Computed values

A sheet of GeSb2SeTe3 (space group R3m) (1 layer) was studied in rev-vdW-DF2, where its formation energy from the elements equals -0.10 eV/atom. Ni3Sb4 (space group C2/m) was studied in PBEsol, where its formation energy from the elements equals -0.19 eV/atom. SnTaBa2O6 (space group Fm-3m) was studied in PBEsol, where its formation energy from the elements equals -2.63 eV/atom. Within PW91, Mg4SnSiO8 (space group F-43m) (remark: doubtful: it includes the strain energy of another functional's geometry) is found to have a formation energy from the elements of -2.49 eV/atom. Within LDA, FeSi-type CoGe is found to have a formation energy from the elements of -0.23 eV/atom. Within r²SCAN+D4, a sheet of InGaSe2 (space group R3m) (1 layer) (remark: doubtful: it includes the strain energy of another functional's geometry) is found to have a formation energy from the elements of -0.60 eV/atom. TaTiSi4 (space group C2/m) was studied in PBEsol, where its formation energy from the elements equals -0.51 eV/atom. TaP (space group I41md) was studied in vdW-DF-cx (remark: doubtful: it includes the strain energy of another functional's geometry), where its formation energy from the elements equals -0.99 eV/atom. Within PBE+D3(BJ), InSbSTe2 (space group R3m) is found to have a formation energy from the elements of -0.22 eV/atom. SnGe4STe4 (space group R3m) was studied in r²SCAN+rVV10, where its formation energy from the elements equals -0.13 eV/atom. Al4ScYN6 (space group Cm) was studied in MACE-MPA-0 (machine-learned potential), where its formation energy from the elements equals -1.26 eV/atom. Within LDA, a two-dimensional structure of ordered GeTe0.5Se0.5 is found to have a formation energy from the elements of 0.00 eV/atom. Within PBE, NbBiK2O6 (space group Fm-3m) is found to have a formation energy from the elements of -1.82 eV/atom. Within r²SCAN+SOC, BaSi2 (space group P6/mmm) (remark: doubtful: it includes the strain energy of another functional's geometry) is found to have a formation energy from the elements of -0.38 eV/atom. In the lab, BaSi2 (Pnma) shows a formation enthalpy of -140 kJ/mol (powder, Knudsen effusion vapour pressures). Within PBE, HfSn2Ge3Si2O16 (space group Pmm2) (remark: doubtful: it includes the strain energy of another functional's geometry) is found to have a formation energy from the elements of -1.89 eV/atom. Ti3WSi3Ge (space group Pm) was studied in r2SCAN, where its formation energy from the elements equals -0.34 eV/atom. Within r2SCAN, AgCuNi2Y4Mg2 (space group Amm2) (remark: doubtful: it includes the strain energy of another functional's geometry) is found to have a formation energy from the elements of -0.32 eV/atom. Within r2SCAN, W4Se5Te3 (space group P3m1) (remark: doubtful: it includes the strain energy of another functional's geometry) is found to have a formation energy from the elements of -0.38 eV/atom. Within optB86b-vdW, Ca2N (space group R-3m) (remark: doubtful: it includes the strain energy of another functional's geometry) is found to have a formation energy from the elements of -0.93 eV/atom. Within PBE, Zn3SSeTe (space group P3m1) is found to have a formation energy from the elements of -0.61 eV/atom. Within PET-MAD-S 1.6 (machine-learned potential), Nb2N3 (space group P-3m1) is found to have a formation energy from the elements of -0.93 eV/atom. Within MACE-MPA-0 (machine-learned potential), HfVSe4 (space group C2/m) (remark: doubtful: it includes the strain energy of another functional's geometry) is found to have a formation energy from the elements of -0.97 eV/atom. CuPdSiGe3 (space group R3m) was studied in r²SCAN+rVV10, where its formation energy from the elements equals 0.04 eV/atom. Within PBEsol, Ag2TlInI4 (space group I422) is found to have a formation energy from the elements of -0.50 eV/atom.